Simulation summary

Task: estimate the PET-OMAD-S (machine-learned potential) result for rhombohedral Si₅CGe₄ in R3m (remark: without LO-TO splitting).
Answer: highest Γ-point phonon frequency 631 1/cm

Task: estimate the DFT (r2SCAN) result for substitutional S on the C site (S_C) (site 1 of 2) in ε-Fe2N-type W₂C (on 1 of 9 sublattice sites).
Answer: a-axis length 5.348 Å, cell parameter along the c axis 4.693 Å, mean distance between the dopant and its 6 nearest neighbours 2.360 Å and relative variation of the volume per atom 3.125 %

Q: What does r2SCAN+SOC give for the monoclinic intermetallic Ru₅Rh₂ (100) surface in C2/m (slab thickness = 4.4 Å)?
A: The computed band gap is 0.00 eV.

Task: estimate the DFT-PBE result for Th2S3-type Ti2O3 in Pnma.
Answer: cell volume per atom 9.2 Å3/atom
When Ti2O3 (R-3c) is measured, the volume is 10.44 Å³/atom (diffraction).